According to r²SCAN with the gap of HSE06, with independent particles, orthorhombic Tl<sub>2</sub>Nb<sub>2</sub>O<sub>7</sub> (space group Imma, orthorhombic) (gap: HSE06, wavelength: 248, period: 100, width: 30, height: 150) has a film refractive index at 248 nm of 3.14 and an extinction coefficient k of the film at 248 nm of 1.78.
According to DFT-r2SCAN, wurtzstannite Ag<sub>2</sub>ZnSnS<sub>4</sub> has a calculated density of 4.77 g cm⁻³ and a cohesive energy of 3.27 eV/atom. As measured, Ag2ZnSnS4 (pirquitasite, I-4) has a density of 4.822 g/cm³ (calculated from X-ray cell, X-ray diffraction).
At the DFT-r2SCAN level, an alpha-NaVO<sub>3</sub>(20-1) slab shows a surface energy γ of 0.48 J m-2.
According to r²SCAN+rVV10, rhombohedral SnSb<sub>2</sub>Te<sub>4</sub> (space group R-3m, rhombohedral) has a bulk modulus B of 33 GPa. In the lab, SnSb2Te4 (R-3m) shows a bulk modulus of 31.6 GPa (300 K, high-pressure powder XRD).
According to r²SCAN+U, rhombohedral Cu<sub>3</sub>TiTa<sub>3</sub>O<sub>11</sub> (space group R-3c, rhombohedral) has a calculated density of 7.72 g cm⁻³.
At the DFT-PBEsol level, CuAl4 (space group I4/mmm) shows a calculated density of 3.81 g cm⁻³, an energy above the convex hull of competing phases of 36 meV atom⁻¹ and a total density of states (TDOS) at E<sub>F</sub> of 0.36 per eV per atom.
According to DFT-r2SCAN, K3Pb5ThF17 (space group P1, no. 1) has an E<sub>form</sub> of -3.04 eV/atom.
According to anisotropic Eliashberg theory in r²SCAN, ε-Ag<sub>3</sub>Sn has a T<sub>c</sub> (anisotropic Eliashberg, r2SCAN) of 0.0 K. In experiments on Ag3Sn (Pmmn), the superconducting temperature is 1.36 K.
At the DFT-r2SCAN level, YRhAl5 (space group P4/mmm) shows a total magnetic moment per atom of 0.00 Bohr magnetons per atom.
According to r²SCAN+rVV10, In4Te7Se3 (space group Pm) has a volume per atom of 32.0 Å³/atom.
At the DFT-r2SCAN level, tetragonal ordered Sc<sub>3</sub>Ru<sub>4</sub>In<sub>0.8</sub>Ga<sub>0.2</sub> (space group I4/m, tetragonal) shows an E<sub>form</sub> of -0.48 eV/atom.
According to DFT-r2SCAN, monoclinic LiSc<sub>5</sub>Zr<sub>3</sub>N<sub>9</sub> (space group Cm, monoclinic) has a volume per atom of 11.5 Å³/atom.
According to DFT-HSE06, trigonal BaSn<sub>2</sub>S<sub>2</sub> (space group P-3m1, trigonal) has a calculated electronic band gap of 0.00 eV.
At the DFT-r2SCAN level, orthorhombic CsRbZrTe<sub>3</sub> (space group Pbcm, orthorhombic) shows a calculated density of 4.32 g cm⁻³, an energy above the convex hull of competing phases of 7 meV atom⁻¹ and a cohesive energy of 3.58 eV/atom.
According to r²SCANh, orthorhombic ZnAlON (space group Pmc2<sub>1</sub>, orthorhombic) has a total (electronic + ionic) dielectric constant of 8.7.
At the r²SCAN+rVV10 level, Zn2Sn2Sb3As (space group C2) shows a total magnetic moment per atom of 0.00 Bohr magnetons per atom.